Simulation summary

MACE-MPA-0 (machine-learned potential) gives monoclinic Co₈Si₃Ge [Pm] (+1% biaxial strain parallel to (001)) a cell volume per atom of 11.0 A^3/atom.
DFT (PBE) gives La2PbHfO6 [R-3] a cell volume per atom of 16.6 A^3/atom.
DFT (PBE) predicts that trigonal PbVGe₂ [P3m1] (remark: doubtful) has a cell volume per atom of 23.7 A^3/atom.
PET-OMat-S (machine-learned potential) gives orthorhombic YScPt₂Ga₁₀ [Pmmm] a cell volume per atom of 18.5 A^3/atom.
DFT (PBEsol) gives rhombohedral NiBi₂SnO₆ [R3] a cell volume per atom of 12.9 A^3/atom.
DFT (r2SCAN) gives trigonal HgMg₃S₂Se₂ [P3m1] (-3% biaxial strain parallel to (112̄0)) a cell volume per atom of 24.6 A^3/atom.
PBE+D3(BJ) predicts that trigonal SnNCl [P3m1] (under uniaxial strain of -2% in the [11̄00] direction) has a cell volume per atom of 18.5 A^3/atom.
DFT (PBEsol) gives monoclinic TiSiO₄ (titanium orthosilicate) [P2] (+3% biaxial strain parallel to (100)) a cell volume per atom of 16.8 A^3/atom.
DFT (PBE) gives rhombohedral Cu₂Ag₄GaSi [R3̄m] a cell volume per atom of 15.7 A^3/atom.
DFT (PBE) gives hcp manganese metal [P6₃/mmc] a cell volume per atom of 10.7 A^3/atom. In the lab, Mn (I-43m) shows a volume of 12.20 Å³/atom (diffraction).
DFT (PBE) gives rhombohedral MoSn₃S₈ [R3̄m] (+1.2% biaxial strain parallel to (0001)) a cell volume per atom of 24.4 A^3/atom.
PET-OMAD-S (machine-learned potential) predicts that tetragonal Mg₅Ge₃H [I4/mcm] has a cell volume per atom of 17.4 A^3/atom.
PET-OMat-S+D3(BJ) (machine-learned potential) gives tetragonal MgLa₂O₄ [I4/mmm] a cell volume per atom of 13.5 A^3/atom.
PET-OMAD-S (machine-learned potential) predicts that wurtzite zinc(II) sulfide [P6₃mc] has a cell volume per atom of 19.2 A^3/atom. In experiments on it, the volume is 19.81 Å³/atom (diffraction).
DFT (PBEsol) predicts that open-framework silicon (Si24) has a cell volume per atom of 21.6 A^3/atom. In experiments on Si (Fd-3m), the volume is 20.02 Å³/atom (300 K, diffraction).
DFT (PBEsol) gives hexagonal MnTe (manganese(II) telluride) [P6₃/mmc] (+1% biaxial strain parallel to (0001)) a cell volume per atom of 21.4 A^3/atom. Experiment gives unstrained MnTe (Fm-3m) a volume of 26.73 Å³/atom (diffraction).